DFT results

Crystal, Symmetry, System, experimental value, Functional, Calculated VBM–CBM gap [eV]
LiBC₄As₄, "P-43m, no. 215", -, -, HSE, 3.50
CdPb₄TeSe₄, "I4/m, no. 87", -, -, TM, 0.59
HfVW, P3m1, on the lattice of TiVW, -, HSE, 0.00
RuNaF₆, "R-3, no. 148", (0001) plane strained biaxially by +1%, -, r²SCAN+rVV10, 2.05
MnGa₂Se₄ (manganese gallium selenide), "I-42m, no. 121", -, "MnGa2Se4 (defective chalcopyrite, I-4): band gap 2.67 eV (single crystal, 0 K, temperature-dependent optical absorption)", PBEsol0, 2.55
GaP (gallium(III) phosphide), "Fm-3m, no. 225", at the lattice parameters of InP, unstrained GaP (F-43m): band gap 2.2 eV, r²SCAN+SOC, 0.00
NiHfP, "P-6m2, no. 187", (0001) plane strained biaxially by -1.2%, -, r²SCAN-L, 0.00
AlCdCrF₆, "P312, no. 149", at the lattice parameters of CrCdInF₆, -, DD-RSH-CAM, 6.20